Simulation summary

With PBE, we obtain for zinc-blende gallium(III) arsenide a cell volume per atom of 24.0 Å3/atom. When GaAs (F-43m) is measured, the volume is 22.59 Å³/atom (diffraction). With LDA, we obtain for lutetium gold germanide (LuAuGe) (space group P63mc) a cell volume per atom of 19.0 Å3/atom. Measurements on it find a volume of 19.68 Å³/atom (diffraction). With PET-OMAD-S+D3(BJ) (machine-learned potential), we obtain for ordered AlSb0.5As0.5 (space group P-4m2) (superlattice with 2/2 periodicity) a cell volume per atom of 25.1 Å3/atom. With PBEsol, we obtain for zirconium titanium vanadium germanide (ZrTi2VGe4) (space group Pmmm) a cell volume per atom of 15.9 Å3/atom. Calculations on SnP (tin monophosphide) (space group P-3m1) with MACE-MPA-0 (machine-learned potential) (remark: doubtful: it relaxed to a cell whose proportions differ from the given one's by over 8%) yield a cell volume per atom of 25.1 Å3/atom. With Stillinger-Weber (force field), we obtain for wurtzite mercuric sulfide (space group P63mc) a cell volume per atom of 25.1 Å3/atom. When HgS (F-43m) is measured, the volume is 25.05 Å³/atom (diffraction). With RPBE, we obtain for NiIr intermetallic (space group P4/mmm) (superlattice with 1/1 periodicity) a cell volume per atom of 13.0 Å3/atom. With LDA, we obtain for Nb6IrAu intermetallic (space group P-4m2) (superlattice with 2/2 periodicity) a cell volume per atom of 16.9 Å3/atom.